{"formula": "zinc-blende gallium phosphide", "xc": "LDA", "volume [Å³/atom]": 20, "expt.": "volume = 20.24 Å³/atom (diffraction)"}
{"formula": "hexagonal close-packed rhenium", "xc": "PBEsol", "volume [Å³/atom]": 15, "expt.": "volume = 14.71 Å³/atom (diffraction)"}
{"formula": "α-titanium", "case": "-1.6% biaxial strain in the (0001) plane", "xc": "PBEsol", "lattice constant a [Å]": 2.856, "lattice constant c [Å]": 4.651, "density [g/cm³]": 4.839, "mean distance to the nearest neighbour [Å]": 2.851, "shortest distance from Ti to its first shell of neighbours [Å]": 2.851, "longest distance from Ti to its first shell of neighbours [Å]": 2.856, "expt.": "unstrained Ti (hexagonal, P63/mmc): density = 4.54 g/cm³; unstrained Ti (α, hexagonal, P63/mmc): a = 2.95 Å"}
{"formula": "beta-silicon carbide", "case": "-1% uniaxial strain along [001]", "xc": "Tersoff (force field)", "volume [Å³/atom]": 10, "expt.": "unstrained SiC (F-43m): volume = 10.35 Å³/atom (diffraction)"}
{"formula": "ordered Mg0.5Zn0.5O", "sg": "P4/mmm, tetragonal", "xc": "PBE+D3(BJ)", "hole mass (harmonic mean over directions) [m_e]": 0.752}
{"formula": "fluorite-type purple plague", "xc": "PBE", "density of states within about 0.4 eV of the Fermi level [states/eV per atom]": 0.310}
{"formula": "TiTa3", "sg": "Cmmm, orthorhombic", "case": "on the lattice of TiMo3", "xc": "PBEsol", "mean distance to the nearest neighbour [Å]": 2.673, "mean distance from the Ta site to its 8 nearest neighbours [Å]": 2.719}
{"formula": "rock-salt LiCl", "sg": "Fm-3m", "xc": "PBEsol", "volume [Å³/atom]": 16, "expt.": "volume = 17.00 Å³/atom (diffraction)"}
{"formula": "SnN3", "sg": "R-3m", "xc": "PBEsol", "lowest optical phonon at the zone centre (negative if imaginary) [cm⁻¹]": 110.1}
{"formula": "TiCd", "sg": "P4/nmm, tetragonal", "case": "+3% biaxial strain in the (001) plane", "xc": "PBEsol", "phonon-limited resistivity at 300 K [μΩ cm]": 37}
{"formula": "cubic strontium fluoride", "sg": "Fm-3m, cubic", "case": "at 3 GPa", "xc": "PBEsol", "Poisson's ratio (Hill average)": 0.316, "longitudinal speed of sound in a polycrystal [km/s]": 5.462, "transverse speed of sound in a polycrystal [km/s]": 2.836, "elastic Debye temperature [K]": 380.5, "expt.": "SrF2 (Fm-3m) at ambient pressure: Poisson's ratio = 0.29, Debye temperature = 380 K (from elastic constants, ultrasonic elastic constants at low temperature); SrF2 (fluorite, Fm-3m) at ambient pressure: longitudinal speed of sound = 5.21 km/s (polycrystal), transverse speed of sound = 2.92 km/s"}
{"formula": "ordered In0.75Ga0.25P", "sg": "P-43m, cubic", "xc": "LDA", "hole mass (harmonic mean over directions) [m_e]": 0.150, "energy of mixing from InP and GaP in the F-43m structure [meV/atom]": 16.03}
{"formula": "cubic BAs", "sg": "F-43m", "case": "+2.4% biaxial strain in the (111) plane, other dimensions held", "xc": "PBE", "mean electron mass [m_e]": 0.31}
{"formula": "rock-salt sodium bromide", "sg": "Fm-3m, cubic", "xc": "PBEsol", "volume [Å³/atom]": 26, "expt.": "volume = 26.64 Å³/atom (diffraction)"}
{"formula": "ZrWSi", "sg": "P3m1, trigonal", "xc": "PBEsol", "lowest optical phonon at the zone centre (negative if imaginary) [cm⁻¹]": 132.1}
{"formula": "Ru2RhAl3", "sg": "P-3m1, trigonal", "xc": "WC", "remark": "doubtful: it includes the strain energy of another functional's geometry", "energy of mixing from RuAl and RhAl in the Pm-3m structure [meV/atom]": -26.05}
{"formula": "K2SnF6", "sg": "Fm-3m", "xc": "r2SCAN", "volume [Å³/atom]": 16}
{"formula": "NbSiAs", "sg": "P4/nmm, tetragonal", "case": "-1% biaxial strain in the (001) plane", "xc": "MACE-MPA-0 (machine-learned potential)", "volume [Å³/atom]": 16, "expt.": "unstrained NbSiAs (P4/nmm): volume = 16.04 Å³/atom (diffraction)"}
{"formula": "PbFCl-type BaFCl", "xc": "PBE", "volume [Å³/atom]": 24, "expt.": "volume = 23.56 Å³/atom (diffraction)"}
{"formula": "Ti2FeRe", "sg": "P4/mmm, tetragonal", "xc": "PET-OMAD-S (machine-learned potential)", "transverse speed of sound in a polycrystal [km/s]": 2.781, "elastic Debye temperature [K]": 388.1}
{"formula": "BeMgZnTe3", "sg": "P3m1, trigonal", "xc": "PBEsol", "lowest optical phonon at the zone centre (negative if imaginary) [cm⁻¹]": 35.56, "mean electronic relative permittivity": 7.382, "mean linear thermal expansion coefficient at 300 K [10⁻⁶/K]": 6.534, "thermal expansion coefficient across the c axis at 300 K [10⁻⁶/K]": 8.248, "thermal expansion coefficient along the c axis at 300 K [10⁻⁶/K]": 3.106, "mean Grüneisen parameter at 300 K": 0.662}
{"formula": "hcp zinc", "sg": "P6_3/mmc, hexagonal", "xc": "MACE-MPA-0 (machine-learned potential)", "bulk modulus [GPa]": 55, "expt.": "bulk modulus = 59.8 GPa (300 K)"}
{"formula": "zinc-blende ZnS", "sg": "F-43m", "xc": "LDA", "remark": "without LO-TO splitting", "top optical phonon [cm-1]": 293, "expt.": "highest zone-centre phonon = 277.5 cm⁻¹ (16 K, Raman scattering)"}
{"formula": "TaWMoP3", "sg": "P-6, hexagonal", "xc": "r2SCAN", "phonon-limited resistivity at 300 K [μΩ cm]": 21}
{"formula": "D022 tantalum trialuminide", "xc": "PBE", "density of states within about 0.4 eV of the Fermi level [states/eV per atom]": 0.196}
{"formula": "AuCu3-type ScIn3", "sg": "Pm-3m", "xc": "AM05", "remark": "doubtful: it includes the strain energy of another functional's geometry", "energy of formation [eV/atom]": -0.4}
{"formula": "BaZn2Si2", "sg": "I4/mmm", "xc": "PET-OMAD-S (machine-learned potential)", "volume [Å³/atom]": 20}
{"formula": "ordered In0.5Al0.5N", "sg": "R3m, rhombohedral", "case": "+3% biaxial strain in the (0001) plane", "xc": "PBEsol", "elastic constant C13 [GPa]": 72.50, "elastic constant C33 [GPa]": 296.3, "elastic constant C44 [GPa]": 65.20, "energy relative to the unstrained cell [meV/atom]": 22.72, "mean in-plane stress, positive in tension [GPa]": 9.065, "Poisson's ratio (Hill average)": 0.270}
{"formula": "BaHgO2", "sg": "R-3m, rhombohedral", "case": "-1% biaxial strain in the (0001) plane", "xc": "SCAN", "energy relative to the unstrained cell [meV/atom]": 1.184, "mean in-plane stress, positive in tension [GPa]": -0.642}
{"formula": "zinc-blende ZnSe", "sg": "F-43m", "case": "-2% biaxial strain in the (001) plane", "xc": "AM05", "volume [Å³/atom]": 23, "expt.": "unstrained ZnSe (F-43m): volume = 22.55 Å³/atom (diffraction)"}
{"formula": "CrB-type calcium monosilicide", "case": "at 8 GPa", "xc": "WC", "remark": "doubtful", "mean Fermi velocity [10⁵ m/s]": 3.449}
{"formula": "NiCuAl", "sg": "I4mm, tetragonal", "xc": "PBEsol", "remark": "without LO-TO splitting", "top optical phonon [cm-1]": 313}